Simulation summary

Formula; Space group; System; Method; Remark; Result; observed
rhombohedral SnCd3SeTe3; R3m; -; MACE-MPA-0 (machine-learned potential); -; lowest optical phonon frequency at Γ (imaginary shown as negative) 16.46 1/cm; -
rhombohedral VCuF6; R-3; -; r²SCAN; doubtful; electron effective mass 1.43 m₀; -
tetragonal VNiGe; I4/mmm; -; PBEsol; -; mean density of states in a window of roughly ±0.2 eV centred on EF 0.976 states/eV per atom; -
rhombohedral BiCo2MgO6; R3; under 16 GPa pressure; TM; -; mean density of states in a window of roughly ±0.2 eV centred on EF 0.349 states/eV per atom; -
monoclinic MnCr2; C2/m; +3% (010) biaxial strain, out-of-plane dimension fixed; PBEsol; -; "mean density of states in a window of roughly ±0.2 eV centred on EF 1.338 states/eV per atom; strain energy 38.69 meV atom⁻¹; mean biaxial stress (tension positive) 17.61 GPa"; -
trigonal SbSe; P-3m1; using the SbTe cell parameters; optB88-vdW; -; calculated band-gap energy 0.00 eV; -
Ba2Sr2Se3Te; Pmmm; +1% biaxial strain in the (001) plane; r²SCAN; -; cell volume per atom 36.3 A^3/atom; -
tetragonal Al4Ga2HgLa; P4/mmm; -; LDA; -; mean density of states in a window of roughly ±0.2 eV centred on EF 0.339 states/eV per atom; -
cubic FeNi; Pm-3m; -; r2SCAN+rVV10; doubtful: it includes the strain energy of another functional's geometry; relative energy vs. the P42/mmc polymorph 125.8 meV atom⁻¹; -
hexagonal Ni2MgTe3; P6_322; -; PBEsol; -; mean density of states in a window of roughly ±0.4 eV centred on EF 0.588 states/eV per atom; -
hexagonal AuNaSe; P6_3/mmc; -; PBEsol; -; calculated band-gap energy 0.00 eV; -
monoclinic AlCu4Ni2; C2/m; -; r²SCAN; doubtful: it includes the strain energy of another functional's geometry; formation energy from the elements -0.13 eV per atom; -
monoclinic C2H4As4; Cc; -; PET-OMAD-S (machine-learned potential); doubtful: it includes the strain energy of another functional's geometry; formation energy from the elements 0.10 eV per atom; -
tetragonal Cr2Ti3C2N3; I4mm; under 8 GPa pressure; vdW-DF2; -; calculated band-gap energy 0.00 eV; -
orthorhombic Hg4SSe2Te; Pmm2; under 2 GPa pressure; PET-MAD-S 1.6+D3(BJ) (machine-learned potential); -; cell volume per atom 28.5 A^3/atom; -
rocksalt GaAs; -; -; PET-OMAD-S (machine-learned potential); -; cell volume per atom 18.7 A^3/atom; GaAs (F-43m): volume 22.59 Å³/atom (diffraction)